{"formula": "Ag₃S₈", "sg": "R-3, no. 148", "xc": "a learned potential, which relaxed it where DFT didn't", "relaxed volume (MLIP only) [Å3/atom]": 19.71, "ΔE_f (MLIP-only relaxation) [eV per atom]": 0.115, "E_hull (ML potential only, no DFT relaxation) [meV atom⁻¹]": 145}
{"formula": "B2 ScAg", "xc": "r2SCAN+rVV10", "volume per atom [Å3/atom]": 19.7, "experimental value": "volume 19.86 Å³/atom (diffraction)"}
{"formula": "CaMgSn₂O₆", "sg": "R3, no. 146", "case": "carriers: electrons", "xc": "a model fitted to full electron-phonon transport (PBEsol, on bands fitted to HSE06's)", "maximum n-type power factor (direction-averaged, from a model fitted to full matrix elements) [μW/(cm K²)]": 4.2}
{"formula": "Na₅O₂Cl", "sg": "R3m, no. 160", "xc": "the Bethe-Salpeter equation (on r2SCAN's bands)", "BSE binding energy of the lowest singlet exciton [eV]": 0.603, "energy offset ΔE of the lowest optically bright exciton from the lowest singlet state [meV]": 0.000, "total oscillator strength per unit volume of the lowest-energy bright exciton [per nm³]": 0.38, "first bright exciton's oscillator strength in its most strongly absorbed polarisation [per nm³]": 0.6, "E(S_1) − E(T_1) [meV]": 49.8}
{"formula": "Cs₃K₂ThP₃", "sg": "P-1, no. 2", "xc": "HSE06 hybrid DFT", "calculated direct band gap [eV]": 1.84}
{"formula": "K₂LiVO₄", "sg": "C2/m, no. 12", "xc": "r2SCAN meta-GGA", "formation enthalpy [eV per atom]": -2.45}
{"formula": "SnBrF₃", "sg": "Cmc2₁, no. 36", "xc": "rev-vdW-DF2", "net magnetization [μB/atom]": 0.00}
{"formula": "RhBO₃", "sg": "R-3c, no. 167", "case": "temperature: 300", "xc": "Boltzmann equation in PET-MAD, on a structure that the potential relaxed and DFT didn't", "relative coherence contribution to the lattice thermal conductivity at 300 K (BTE, machine-learned potential) [%]": 1, "four-phonon scattering fraction for heat-carrying phonons at 300 K (BTE, MLIP) [%]": 3, "Λ at κ_cum/κ_L = 0.5 (MLP-based phonon BTE, 300 K) [nm]": 127.8}
{"formula": "PbC4O4", "sg": "C2/m", "xc": "r2SCAN+rVV10", "formation enthalpy [eV per atom]": -0.72}
{"formula": "Li3Pd2Bi2", "sg": "P-4m2", "xc": "r2SCAN meta-GGA", "mass density [g/cm3]": 8.16, "energy above the convex hull of competing phases [meV atom⁻¹]": 14, "cohesive energy E_c [eV per atom]": 3.00, "electronic DOS g(E_F) [per eV per atom]": 0.38}
{"formula": "NbBeSi", "sg": "P63/mmc", "xc": "PBEsol, quasi-harmonic to first order", "direction-averaged linear CTE at 300 K from PBEsol [ppm/K]": 7.8, "average α_L (PBEsol, 300–1000 K) [ppm/K]": 9.2, "thermodynamic Gruneisen parameter γ_th from PBEsol at T = 300 K": 1.62}
{"formula": "stibioclaudetite (SbAsO₃)", "xc": "HSE06+D3", "static ε_r": 12.7}